Simulation summary

r2SCAN meta-GGA predicts that Ca3HgN (Pm-3m) has a volume of 23.2 Å³ per atom.
r2SCAN meta-GGA gives Hf2KN3 (Cmcm, #63) a volume of 15.6 Å³ per atom.
r2SCAN meta-GGA predicts that ordered Cd0.2Zn0.8Se (I-4, #82) has a volume of 23.8 Å³ per atom.
r2SCAN meta-GGA gives CuNi2Sc2 (Immm, #71) a volume of 15.2 Å³ per atom.
HSEsol gives Mg15Cd8ZnTe8Se16 (P1) a volume of 28.4 Å³ per atom.
r2SCAN meta-GGA gives TiMnGe (P-62m) a volume of 15.3 Å³ per atom.
r2SCAN+rVV10 predicts that SrCuGe3 (I4mm) has a volume of 19.7 Å³ per atom.
r2SCAN+rVV10 gives AuGeAs (C2, #5) a volume of 21.3 Å³ per atom.
r2SCAN meta-GGA predicts that Ga2Ta3 (P4132, #213) has a volume of 16.5 Å³ per atom.
r2SCAN+rVV10 gives LaCuI (P-3m1) a volume of 30.5 Å³ per atom.
r2SCAN meta-GGA gives YNb15C8 (Cm) (no spin) a volume of 14.4 Å³ per atom.
r2SCAN meta-GGA gives Zn9Ni2Y3 (Immm, #71) a volume of 16.8 Å³ per atom.
r2SCAN meta-GGA predicts that Bi4ZnO9 (P2/c) has a volume of 14.4 Å³ per atom.
r2SCAN meta-GGA gives CdRb2GeSe4 (Fddd, #70) a volume of 50.8 Å³ per atom.
r2SCAN+rVV10 gives Pd5Te6 (C2/m, #12) a volume of 23.2 Å³ per atom.
Measurements on AgBa (Pnma) find a volume of 35.86 Å³/atom (diffraction). r2SCAN+rVV10 predicts that AgBa (P63/mmc, #194) has a volume of 40.9 Å³ per atom.
r2SCAN+U gives FeKPO4 (P21/c, #14) a volume of 14.7 Å³ per atom.
rev-vdW-DF2 predicts that Y8C3N (R-3m, #166) has a volume of 22.0 Å³ per atom.
DFT (PBEsol) gives Be8Si8BSb15 (C2, #5) a volume of 23.0 Å³ per atom.
r2SCAN+rVV10 predicts that ordered Cd0.4Zn0.6S (R3m, #160) has a volume of 21.5 Å³ per atom.
r2SCAN meta-GGA gives Ga5Ag13 (Pm, #6) a volume of 16.8 Å³ per atom.
Experimentally, FeB2 (P6/mmm) has a volume of 8.12 Å³/atom (diffraction). r2SCAN+rVV10 gives FeB2 (Pnma) a volume of 7.0 Å³ per atom.
r2SCAN+U gives CrTi2O6 (C2/m) a volume of 9.4 Å³ per atom.
r2SCAN meta-GGA predicts that ZrHf3Sr24O32 (Pm-3m, #221) has a volume of 17.4 Å³ per atom.
In experiments on Fe (Im-3m), the volume is 11.78 Å³/atom (298 K, diffraction). r2SCAN meta-GGA predicts that Fe (Im-3m, #229) (spin-restricted) has a volume of 10.2 Å³ per atom.
r2SCAN meta-GGA gives Zn3Co2Hf3 (P-62m, #189) a volume of 16.1 Å³ per atom.
r2SCAN meta-GGA predicts that Al4Ir2Li3 (P-3m1, #164) has a volume of 13.8 Å³ per atom.
Experiment gives PbCa2Si3O9 (P-1) a volume of 13.24 Å³/atom (diffraction). r2SCAN meta-GGA predicts that margarosanite (PbCa2Si3O9) has a volume of 13.1 Å³ per atom.
r2SCAN meta-GGA gives Hf3P (I-4, #82) a volume of 19.0 Å³ per atom.
r2SCAN meta-GGA gives AgBi8Ga16S31 (P1) a volume of 24.9 Å³ per atom.
r2SCAN meta-GGA predicts that Zn9Pt2Sr (I41/amd, #141) has a volume of 16.3 Å³ per atom.
r2SCAN meta-GGA gives FeCo5 (P4/mmm) a volume of 11.1 Å³ per atom.